HSE06 gives ordered Ba0.25Sr0.75ClI (I4mm) (lattice fixed to that of BaSr3Cl4Br4) a computed E_gap of 3.56 eV. r²SCAN+rVV10 predicts that ScNiGe (P-62m) has an enthalpy of formation of -0.82 eV/atom. PBEsol+D3(BJ) predicts that PbHg4S4Se (R3m) has an enthalpy of formation of -0.25 eV/atom. MACE-MPA-0 (machine-learned potential) predicts that TiNiGa (I4mm) has an enthalpy of formation of -0.43 eV/atom. LDA gives ordered Cs0.5Na0.5AgTe (P-3m1) (remark: doubtful: it includes the strain energy of another functional's geometry) an enthalpy of formation of -0.54 eV/atom. optB88-vdW predicts that Sr4GeSI2 (P2/m) (remark: without LO-TO splitting) has a maximum zone-center phonon frequency (no LO-TO splitting) of 191 cm-1. PBEsol gives BaSrTiNbO6 (F-43m) a bulk modulus K of 183 GPa. LDA predicts that Y3AlN (Pm-3m) (+1.6% isotropic strain within the (111) plane) has a computed E_gap of 0.00 eV. PBEsol predicts that CaYZn2Ga4 (Amm2) has a density of states N(E) averaged over approximately EF ± 0.2 eV of 0.356 states/eV per atom. HSE06 gives Ba4Hg2BiAsSb2 (Pm) a bulk modulus K of 29 GPa. PBEsol gives Nb2GeC MAX phase (P63/mmc) (remark: without LO-TO splitting) a maximum zone-center phonon frequency (no LO-TO splitting) of 634 cm-1. SevenNet-0 (machine-learned potential) gives Zr4Cu3In (P4/mmm) a G_Hill of 27.01 GPa, an E_VRH of 75.19 GPa, an elastic stiffness coefficient c11 of 139.4 GPa, an elastic stiffness coefficient c12 of 94.89 GPa, an elastic stiffness coefficient c13 of 108.9 GPa and an elastic stiffness coefficient c33 of 143.0 GPa. PBEsol predicts that ordered MgSe0.5Te0.5 (R-3m) has a lowest zone-center optical phonon frequency (negative if imaginary) of 78.70 cm-1, a direction-averaged optical dielectric constant of 7.940, a direction-averaged lattice contribution to the thermal conductivity at room temperature of 2.837 W/mK, a κph(300 K) perpendicular to the c axis of 2.668 W/mK, a lattice thermal conductivity parallel to c (300 K) of 3.176 W/mK and a directionally averaged lattice thermal conductivity at room temperature without isotope scattering of 2.876 W/mK. r2SCAN predicts that Li2ZnSi (F-43m) has an electron band mass of 0.43 mₑ. HSE06 gives gamma′-trinickel aluminide (+2% uniaxial strain parallel to [001]) a lowest zone-center optical phonon frequency (negative if imaginary) of 209.9 cm-1. PBEsol gives AuInTeSe (P1) an orientationally averaged effective hole mass (harmonic average) of 0.718 mₑ, a G_Hill of 10.76 GPa, an E_VRH of 28.31 GPa, a Γ-point frequency of the computational cell's topmost phonon branch of 218.2 cm-1, a ΔE_mix vs. P1 AuInTe2 and P1 AuInSe2 of 8.168 meV per atom and a Poisson's ratio (Hill) of 0.315. HSE06 gives wurtzite-stannite copper cadmium germanium sulfide (Pmn21) a density of 4.537 g cm⁻³, a mean nearest-neighbor separation of 2.293 Å, a unit-cell edge length a of 7.738 Å, a cell length b of 6.589 Å, a c of 6.322 Å and a mean separation ⟨d⟩ between germanium and its 4 closest neighbors of 2.235 Å. As measured, it has a density of 4.6 g/cm³ (orthorhombic, from X-ray cell) and a = 7.705 Å (powder X-ray diffraction, on the paper's own axes). PET-OMat-S (machine-learned potential) predicts that InGa3N3As (Cm) (+1% isotropic strain within the (010) plane) has an E(ε) − E(0) of 1.827 meV per atom and a mean in-plane stress σ∥ (positive = tensile) of 1.915 GPa. PET-OMat-S (machine-learned potential) predicts that Hf3TaC4 (Pmmm) has a bulk modulus K of 250 GPa. LDA predicts that YV2Ga2 (I4/mmm) has a density of states N(E) averaged over approximately EF ± 0.2 eV of 0.993 states/eV per atom. HSE06 gives FePt5 (Cmmm) a density of states N(E) averaged over approximately EF ± 0.2 eV of 0.364 states/eV per atom, a near-EF spin polarization of -29.52 % and a largest local spin magnetic moment μ_spin of 3.804 Bohr magnetons. HSE06 predicts that IrRhAgGa (F-43m) (lattice fixed to that of IrRhZnGa) has a computed E_gap of 0.00 eV. GFN1-xTB (tight binding) predicts that InGa5P6 (P31m) has a V/N of 22.9 Å3/atom. r2SCAN gives dinickel boride (I4/mcm) (-1% isotropic strain within the (001) plane) a V/N of 8.4 Å3/atom. Experimentally, unstrained Ni2B (I4/mcm) has a volume of 8.82 Å³/atom (diffraction). MN15 gives Ca2BiBr (R-3m) (-1% uniaxial strain along [0001]) a computed smallest direct gap of 1.814 eV. r2SCAN predicts that Ir2CuAl (Fm-3m) has a V/N of 13.2 Å3/atom. r2SCAN gives TaNbNi (Fmmm) a density of 11.86 g cm⁻³, a mean nearest-neighbor separation of 2.561 Å, a unit-cell edge length a of 4.849 Å, a cell length b of 8.679 Å, a c of 8.851 Å and an average Ni-site bond length (10 nearest neighbors) of 2.588 Å. PBEsol predicts that SnGe5 (P3m1) has a V/N of 24.8 Å3/atom. PBEsol gives YScCu2O2Te2 (P4mm) a lowest zone-center optical phonon frequency (negative if imaginary) of 54.57 cm-1. r²SCAN+D3(BJ)-ATM gives Ti3W (Immm) a V/N of 16.5 Å3/atom. revTPSS predicts that ordered AlSnSe0.5S1.5 (Fmm2) has a density of states N(E) averaged over approximately EF ± 0.4 eV of 0.283 states/eV per atom. r2SCAN predicts that 2H-AuAlO2 (P63/mmc) has a density of 9.547 g cm⁻³, a mean nearest-neighbor separation of 1.969 Å, a unit-cell edge length a of 2.900 Å, a c of 12.22 Å and an average Al-site bond length (6 nearest neighbors) of 1.922 Å.